* BaCo2Ga5 (space group Immm), (010) surface, 13.7 Å film: HSE work function φ 3.6 eV
* Be12Fe (space group I4/mmm), neutral Fe vacancy, 52-atom cell: r²SCAN mean outward NN displacement Δr around the defect 0.040 Å, largest host-atom relaxation distance 0.045 Å
* orthorhombic GaNO<sub>2</sub>Zn<sub>2</sub> (space group Cmc2<sub>1</sub>), cadmium-for-gallium substitution (Cd<sub>Ga</sub>), 1/6 substitution: LDA cell spin magnetic moment 0.989 μB, maximum local spin moment 0.207 μB
* La2ScAg (space group P4mm): HSE density of states within about 0.4 eV of the Fermi energy 1.112 states/eV per atom
* SnSiO4 (space group Pmmm): LDA computed bandgap energy 1.8 eV
* tetragonal AlHfInZr (space group P4mm): OFR2 density of states within about 0.4 eV of the Fermi energy 0.661 states/eV per atom
* monoclinic Pb<sub>6</sub>SSe<sub>3</sub>Te<sub>2</sub> (space group C2): HSE volumetric mass density 7.979 g/cc, mean distance to the closest neighbouring atom 3.050 Å, length of lattice vector a 7.675 Å, lattice parameter b 13.27 Å, unit-cell parameter c 7.678 Å, β angle of the conventional unit cell 109.9 deg
* MnPdTe<sub>4</sub>, (010)-oriented film, approximately 8 Å in thickness, {11-20}-oriented in the parent hexagonal frame, cadmium in place of the outermost manganese: HSE12s computed bandgap energy 0.0 eV
* hexagonal Al<sub>3</sub>PdZr<sub>2</sub> (space group P6<sub>3</sub>/mmc), lithium-for-palladium substitution (Li<sub>Pd</sub>), 1/6 substitution: WC density of states within about 0.4 eV of the Fermi energy 0.850 states/eV per atom
* triclinic MgO<sub>5</sub>SiTi (space group P1): GGA-PBEsol length of lattice vector a 5.156 Å, lattice parameter b 5.391 Å, unit-cell parameter c 6.961 Å
* tetragonal Ga<sub>2</sub>PoSe<sub>4</sub> (space group I4/m), (1 0 1) facet, 9.7 Å thick layer: r²SCAN surface energy σ 0.4 J/m^2
* RbKPdBr4 (space group Pmmm), neutral K vacancy, 28-atom cell, from the pure elements: r²SCAN E<sub>form</sub> 4.8 eV
* monoclinic Co<sub>11</sub>Fe (space group C2), manganese-for-cobalt substitution (Mn<sub>Co</sub>) (site 4 of 4), 1/33 substitution: GGA-PBEsol (remark: doubtful) density of states within about 0.4 eV of the Fermi energy 1.128 states/eV per atom, spin polarization ratio near the Fermi energy -29.67 %, cell spin magnetic moment 52.36 μB, maximum local spin moment 2.499 μB
* tetragonal In<sub>3</sub>La<sub>12</sub>Mg (space group P4/mmm), neutral lanthanum vacancy (V<sub>La</sub>) (site 4 of 5), 32-atom supercell: r²SCAN density of states within about 0.4 eV of the Fermi energy 1.239 states/eV per atom
* rhombohedral NiRhSb<sub>2</sub>Ti<sub>2</sub> (space group R3m), (11-20) facet, 4.2 Å thick layer: GGA-PBEsol IP 4.2 eV
* hexagonal CuGeSr (space group P-6m2): r²SCAN+D3(BJ)-ATM+SOC (remark: doubtful) density of states within about 0.4 eV of the Fermi energy 0.519 states/eV per atom
* tetragonal NaO<sub>6</sub>RbTa<sub>2</sub> (space group P4/mmm): BLYP computed largest E<sub>g</sub> near the Fermi energy 2.132 eV, computed E<sub>LUMO</sub> − E<sub>HOMO</sub> 2.132 eV
* tetragonal CuH<sub>2</sub>Ti<sub>2</sub> (space group I4/mmm), (1 0 0) facet, 7.8 Å thick layer: r²SCAN+rVV10 surface energy σ 2.2 J/m^2
* tetragonal BiGa<sub>2</sub>Sn<sub>2</sub> (space group I4/mmm), (1 0 0) facet, 7.7 Å thick layer: r²SCAN surface energy σ 0.3 J/m^2
* monoclinic In<sub>4</sub>SSe<sub>2</sub>Te (space group Pm), germanium-for-indium substitution (Ge<sub>In</sub>) (site 4 of 8), 1/16 substitution: optPBE-vdW ΔE<sub>sub</sub> 1.3 eV
* tetragonal Co<sub>3</sub>Ta (space group I4/mmm), (1 0 0) facet, 3.6 Å thick layer: HSE (remark: doubtful) work function φ 4.0 eV
* Ag (space group Fm-3m), Pb substituting for Ag, 1 in 27: r²SCAN (remark: doubtful) ΔE<sub>sub</sub> 0.3 eV
* rhombohedral AsCuGeS (space group R3m): GGA-PBEsol formation energy -0.2 eV atom⁻¹
* triclinic PS<sub>3</sub>Zn (space group P-1), isolated sheet, 2-layer: HISS computed bandgap energy 4.7 eV; vs experimental value: bulk PS3Zn (C2/m): band gap = 3.5 eV
* Hg3 S1 Se1 Te2 Zn1 (space group Fmm2, #42): GGA-PBEsol mixing energy relative to Zn<sub>4</sub>SSeTe<sub>2</sub> and Hg<sub>4</sub>SSeTe<sub>2</sub> in the P-4m2 structure 3.722 meV/atom
* rhombohedral Ca<sub>2</sub>GaPd<sub>3</sub> (space group R-3m): LAK density of states within about 0.4 eV of the Fermi energy 0.369 states/eV per atom
* Y4AuCu2Zn (space group R-3m), Cd substituting for Au, 1 in 4: GGA-PBEsol density of states within about 0.4 eV of the Fermi energy 0.776 states/eV per atom
* Hf2N2O (space group C2/m), (100) surface, 11.1 Å film: r²SCAN IP 4.9 eV
* Co<sub>2</sub>NiW, (100)-oriented film, ~9 Å slab cut parallel to {110} of the tetragonal parent structure, with Fe occupying the outermost Co sites: r²SCAN net spin moment 0.7 μB per atom
* rhombohedral AgAl<sub>2</sub>Cu<sub>4</sub>Ni (space group R3m), neutral antisite aluminum on the copper sublattice (Al<sub>Cu</sub>) (next to 3 Ag, 6 Al, 2 Cu and 3 Ni), 32 atoms per supercell, pure elements as reference: HSE (remark: doubtful: it includes the strain energy of another functional's geometry) E<sub>form</sub> -0.7 eV
* Hf6PtIn2 (space group P-62m), neutral Pt-on-In antisite, 27-atom cell: GGA-PBEsol density of states within about 0.4 eV of the Fermi energy 0.955 states/eV per atom
* orthorhombic BaMgSi (space group Pnma): GGA-PBEsol length of lattice vector a 8.139 Å, lattice parameter b 4.761 Å, unit-cell parameter c 8.259 Å, volumetric mass density 3.937 g/cc, mean distance to the closest neighbouring atom 3.001 Å, minimum atomic pair distance r<sub>min</sub> 2.838 Å; vs experimental value: BaMgSi (anti-PbFCl type, P4/nmm): density = 3.81 g/cm³ (directly measured density)